compound & symmetry & case & functional & remark & electron affinity [eV] & measured \\
\hline
CdHfAs$_2$O$_8$ & I$\bar{4}$m2 & (100)-oriented surface, slab thickness = 3.4 Å & GGA-PBE & - & 4.90 & - \\
zinc-blende InP & F-43m & (110) surface, 6.3 Å film & HSE06@PBE & - & 4.29 & electron affinity = 4.4 eV ((110) face, derived from the photoelectric threshold) \\
LaLuS3 & P21/m & (100) surface, 20.6 Å film & GGA-PBE & - & 3.57 & - \\
WSSe & - & 2D sheet & HSE06@PBE & doubtful & 3.46 & - \\
InGaAsSb & P3m1 & (11$\bar{2}$0)-oriented surface, slab thickness = 6.4 Å & r²SCAN & - & 4.54 & - \\
LiBiO$_3$ & R$\bar{3}$c & (11$\bar{2}$0)-oriented surface, slab thickness = 5.5 Å & GGA-PBE & - & 6.55 & - \\
YTaO4 & I-4m2 & (100) surface, 4.0 Å film & GGA-PBEsol & - & 2.75 & - \\
hexagonal Na$_3$Bi & P6$_3$/mmc & (0001)-oriented surface, slab thickness = 9.6 Å & GGA-PBEsol & - & 2.74 & - \\
Al$_2$PAs & P3m1 & (11$\bar{2}$0)-oriented surface, slab thickness = 3.9 Å & HSE06@PBE & - & 3.43 & - \\
CdS & - & (110)-oriented film, thickness ≈ 10 Å & HSE06@PBE & - & 4.11 & - \\
Sn$_3$PbS$_2$Se$_2$ & - & 2D sheet & HSE & doubtful: the step to a band edge, which was taken from another method's bands, may not hold here & 3.05 & - \\
α-SnS & Pnma & 2D sheet, 2-layer & DFT-LDA & - & 3.68 & SnS (Pnma): electron affinity = 3.65 eV (single crystal, 300 K, XPS and IPES) \\